Simulation summary

- Bi₂Zr₂O₇ (bismuth zirconium oxide) (P2₁): DFT-HSE06 computed least direct gap 4.50 eV, computed band gap with spin-orbit coupling 3.89 eV, computed least direct gap with spin-orbit coupling 3.97 eV [experimental value: Bi2Zr2O7 (defect fluorite, Fm-3m): band gap 2.27 eV (powder, UV-Vis-NIR diffuse reflectance)]